DFT results

formula & space group & system & theory & remark & result & experimental value \\
\hline
tetragonal Al$_{2}$IrRu$_{3}$Ti$_{2}$ & I$\bar{4}$m2 & - & r2SCAN & - & density 9.658 g/cm³; mean distance to the nearest neighbour 2.613 Å; lattice constant a 4.273 Å; lattice constant c 12.15 Å; mean distance from the Ir site to its 8 nearest neighbours 2.631 Å & - \\
trigonal Al$_{3}$MnTiZrHf & P3m1 & - & r2SCAN & doubtful & density 6.156 g/cm³; mean distance to the nearest neighbour 2.682 Å; lattice constant a 5.237 Å; lattice constant c 5.150 Å; mean distance from Hf to its 15 nearest neighbours 3.107 Å; mean distance from Zr to its 15 nearest neighbours 3.107 Å & - \\
tetragonal AlRh$_{2}$La$_{2}$Si & P4mm & - & r2SCAN & - & density 6.744 g/cm³; mean distance to the nearest neighbour 2.677 Å; lattice constant a 4.217 Å; lattice constant c 7.459 Å; mean distance from the Rh site to its 4 nearest neighbours 2.465 Å & - \\
Ge6SSe3Te2 & Pmm2 & - & r2SCAN & - & density 5.400 g/cm³; mean distance to the nearest neighbour 2.629 Å; lattice constant a 3.940 Å; lattice constant b 5.780 Å; mean distance from the Ge site to its 6 nearest neighbours 2.933 Å & - \\
chalcopyrite AlCuS$_{2}$ & - & - & r2SCAN & - & density 3.497 g/cm³; mean distance to the nearest neighbour 2.274 Å; lattice constant a 5.295 Å; lattice constant c 10.48 Å; mean distance from the Al site to its 4 nearest neighbours 2.264 Å & density = 3.47 g/cm³ (chalcopyrite), a = 5.323 Å \\
ilmenite-type ZnSnO3 & R-3 & - & r2SCAN & - & density 6.763 g/cm³; mean distance to the nearest neighbour 2.030 Å; lattice constant a 5.299 Å; lattice constant c 14.06 Å; mean distance from the Sn site to its 6 nearest neighbours 2.078 Å & a = 5.284, c = 14.091 Å (ilmenite, powder X-ray diffraction) \\
orthorhombic Al$_{5}$PAs$_{2}$Sb$_{2}$ & Imm2 & - & r2SCAN & - & density 3.745 g/cm³; mean distance to the nearest neighbour 2.471 Å; lattice constant a 4.123 Å; lattice constant b 20.60 Å; lattice constant c 5.840 Å; mean distance from the Al site to its 4 nearest neighbours 2.529 Å & - \\
orthorhombic Ti$_{2}$Hf$_{2}$CN$_{3}$ & Cmmm & - & r2SCAN & - & density 9.661 g/cm³; mean distance to the nearest neighbour 2.181 Å; lattice constant a 6.293 Å; lattice constant b 8.813 Å; lattice constant c 3.141 Å; mean distance from the Ti site to its 6 nearest neighbours 2.217 Å & - \\
MgTl2SeSTe2 & P1 & - & r2SCAN & - & density 5.804 g/cm³; mean distance to the nearest neighbour 2.628 Å; lattice constant a 6.080 Å; lattice constant b 6.230 Å; lattice constant c 7.391 Å; mean distance from the Tl site to its 4 nearest neighbours 2.753 Å & - \\
cubic PbCuCs$_{2}$F$_{6}$ & Fm$\bar{3}$m & - & r2SCAN & - & density 6.021 g/cm³; mean distance to the nearest neighbour 2.310 Å; lattice constant a 8.953 Å; mean distance from the Cu site to its 6 nearest neighbours 2.046 Å & - \\
cubic GaRhRuNb & F$\bar{4}$3m & - & r2SCAN & - & density 10.31 g/cm³; mean distance to the nearest neighbour 2.676 Å; lattice constant a 6.180 Å; mean distance from the Nb site to its 8 nearest neighbours 2.676 Å & - \\
ZnPtPd2 & P4/mmm & - & r2SCAN & - & density 13.46 g/cm³; mean distance to the nearest neighbour 2.738 Å; lattice constant a 3.872 Å; lattice constant c 3.894 Å; mean distance from the Zn site to its 12 nearest neighbours 2.743 Å & - \\
CuRh2Al4 & Cmmm & - & r2SCAN & - & density 6.184 g/cm³; mean distance to the nearest neighbour 2.535 Å; lattice constant a 5.905 Å; lattice constant b 8.277 Å; lattice constant c 4.146 Å; mean distance from the Cu site to its 12 nearest neighbours 2.672 Å & - \\
orthorhombic In$_{4}$NAs$_{3}$ & Pmm2 & - & r2SCAN & - & density 5.881 g/cm³; mean distance to the nearest neighbour 2.411 Å; lattice constant a 4.113 Å; lattice constant b 8.327 Å; lattice constant c 5.755 Å; mean distance from the As site to its 4 nearest neighbours 2.623 Å & - \\
zinc-blende MgTe & - & uniaxial [110] strain of +2% & r2SCAN & - & density 3.718 g/cm³; mean distance to the nearest neighbour 2.799 Å; shortest distance from Te to its first shell of neighbours 2.799 Å; longest distance from Te to its first shell of neighbours 2.809 Å; mean transverse strain -0.671 % & unstrained MgTe (wurtzite, P63mc): density = 3.85 g/cm³ \\
tetragonal Bi$_{4}$SnAl$_{2}$Zn & I$\bar{4}$2m & - & r2SCAN & - & density 6.654 g/cm³; mean distance to the nearest neighbour 2.755 Å; lattice constant a 6.440 Å; lattice constant c 12.93 Å; mean distance from the Bi site to its 4 nearest neighbours 2.794 Å & - \\
tetragonal SnZrO$_{4}$ & I4$_{1}$md & - & HSE06 & - & density 6.102 g/cm³; mean distance to the nearest neighbour 2.067 Å; lattice constant a 6.795 Å; lattice constant c 6.457 Å; mean distance from the Sn site to its 6 nearest neighbours 2.070 Å & - \\
α-O & - & - & rVV10 & - & density 1.573 g/cm³; β of the conventional cell 113.0 ° & density = 1538 kg/m³ (α) \\
orthorhombic AlNi$_{2}$Y$_{2}$ & Immm & - & PBEsol & - & density 5.884 g/cm³; mean distance to the nearest neighbour 2.633 Å; lattice constant a 4.129 Å; lattice constant b 5.333 Å; lattice constant c 8.260 Å; mean distance from the Y site to its 15 nearest neighbours 3.155 Å & - \\
SrAgGa2Sn & Imm2 & - & PBEsol & - & density 6.599 g/cm³; mean distance to the nearest neighbour 2.778 Å; lattice constant a 4.300 Å; lattice constant b 4.629 Å; lattice constant c 11.47 Å; mean distance from the Ag site to its 5 nearest neighbours 2.695 Å & - \\
HfSn2S6 & R-3 & - & r²SCAN+D3(BJ) & - & density 4.859 g/cm³; mean distance to the nearest neighbour 2.565 Å; lattice constant a 6.343 Å; lattice constant c 17.90 Å; mean distance from the Hf site to its 6 nearest neighbours 2.569 Å & - \\
tetragonal ordered InSb$_{0.5}$P$_{0.5}$ & P$\bar{4}$m2 & - & r2SCAN & - & density 5.252 g/cm³; mean distance to the nearest neighbour 2.656 Å; mean distance from P to its 4 nearest neighbours 2.612 Å; mean distance from Sb to its 4 nearest neighbours 2.789 Å & - \\
trigonal TiV$_{2}$SiC$_{4}$ & P3m1 & - & r2SCAN & - & density 4.072 g/cm³; mean distance to the nearest neighbour 1.912 Å; lattice constant a 3.178 Å; lattice constant c 10.53 Å; mean distance from the V site to its 4 nearest neighbours 1.944 Å & - \\
Sb4AlP4As & I-4m2 & - & r2SCAN & - & density 4.414 g/cm³; mean distance to the nearest neighbour 2.572 Å; lattice constant a 3.876 Å; lattice constant c 35.70 Å; mean distance from the Sb site to its 4 nearest neighbours 2.711 Å & - \\